DFT results

Crystal, Symmetry, measured, Theory, Result
Li2KAs, #59, -, r²SCAN, elastic shear modulus 14 GPa; E 35 GPa
CaIn2O4, Fd-3m, -, HSE, K_HSE06 137 GPa; HSE06 shear modulus G 44 GPa; E (HSE06) 118 GPa
CoGe2, I4/mcm, -, r²SCAN, E_form 0.06 eV per atom
MnBa2TeO6, #225, "volume = 13.84 Å³/atom (100 K, diffraction)", r²SCAN+U, mean atomic volume 13.9 Å^3/atom